Computed values

crystal & symmetry & system & functional & remark & result & experimental value \\
\hline
Lu6TaO12 & R-3 & - & GGA-PBEsol & - & density of states within about 0.4 eV of the Fermi level 0.486 states/eV per atom & - \\
NiAg5 & Cmmm & on the lattice of PdAg5 & optB88-vdW & - & density of states within about 0.2 eV of the Fermi level 0.389 states/eV per atom & - \\
CrNi3Al2 & Cmmm & spins up-up-down & DFT-LDA & doubtful & energy relative to the parallel start 84.83 meV per Cr atom & - \\
MnFePt3Ni3 & C2/m & - & PBEsol+DMFT & - & largest lasting moment of a d shell in the paramagnet 3.743 μB; largest instantaneous moment of a d shell 3.877 μB & - \\
Fe3Ir5CoNi & Pm & - & PET-OMat-S (machine-learned potential) & - & lowest optical phonon at the zone centre (negative if imaginary) 98.12 cm⁻¹ & - \\
Zr3Ni3Al2Ga & Amm2 & on the lattice of Zr3Pt3Al2Ga & GGA-PBEsol & - & density of states within about 0.2 eV of the Fermi level 0.546 states/eV per atom & - \\
Hf3Ta3In2 & I4mm & - & HSE & - & density of states within about 0.2 eV of the Fermi level 0.512 states/eV per atom & - \\
copper trifluoride & C2/m & - & rev-vdW-DF2 & - & onset of strong absorption (10 per μm) 1.638 eV; reflectance at 589 nm 23.71 %; refractive index at 589 nm 2.602; extinction coefficient at 589 nm 0.817; refractive index at 193 nm 1.045; extinction coefficient at 193 nm 0.000 & - \\
Mn2Fe3Pt2Ni & Pmm2 & - & PBEsol+DMFT & not the ground state & largest lasting moment of a d shell in the paramagnet 3.331 μB; largest instantaneous moment of a d shell 3.550 μB & - \\
Zr4P3O & Cmmm & +2.4% shear strain between [001] and [010] & r²SCAN & - & mean distance to the nearest neighbour 2.501 Å; shortest distance from O to its first shell of neighbours 2.409 Å; longest distance from O to its first shell of neighbours 2.510 Å & - \\
Sr2NiAuAl4 & Amm2 & - & MACE-MPA-0 (machine-learned potential) & - & bulk modulus 57 GPa & - \\
dimagnesium silicate & I4/mmm & - & TM & - & volume 9.1 Å³/atom & Mg2SiO4 (Pnma): volume = 10.33 Å³/atom (298 K, diffraction) \\